DFT results

B2Al4AsSb5 [P3m1]
functional: r2SCAN+SOC
E_f: 0.04 eV/atom

ε-Co3N, +1.5% uniaxial strain along [0001]
functional: r2SCAN meta-GGA
remark: without LO-TO splitting
ω_max(Γ): 548 1/cm

NaPrSe2 [R-3m]
functional: GAM
net spin moment: 0.50 μB per atom

CuAlO2 (copper aluminum oxide) [Pna2_1]
functional: DFT (PBEsol)
remark: doubtful
direction-averaged optical dielectric constant: 4.829
directionally averaged long-wavelength refractive index: 2.197
experiment: CuAlO2 (R-3m): electronic permittivity 3.6 (single crystal, along c, refractive index from interference fringes)